Simulation summary

compound; space group; system; functional; remark; highest zone-center phonon frequency [cm-1]; lab value
tetragonal Ti₃NbN₄; P4/mmm, no. 123; -; PET-OMat-S (machine-learned potential); without LO-TO splitting; 564; -
ZrVB2; P4/mmm; -; SevenNet-l3i5 (machine-learned potential); without LO-TO splitting; 690; -
rhombohedral AlBNAs; R3m, no. 160; -; rev-vdW-DF2; without LO-TO splitting; 843; -
rutile SnO₂; P4₂/mnm, no. 136; -3% (001) biaxial strain, out-of-plane dimension fixed; PBEsol+D3; without LO-TO splitting; 813; unstrained SnO2 (rutile (cassiterite), P42/mnm): highest zone-centre phonon = 773 cm⁻¹ (Raman)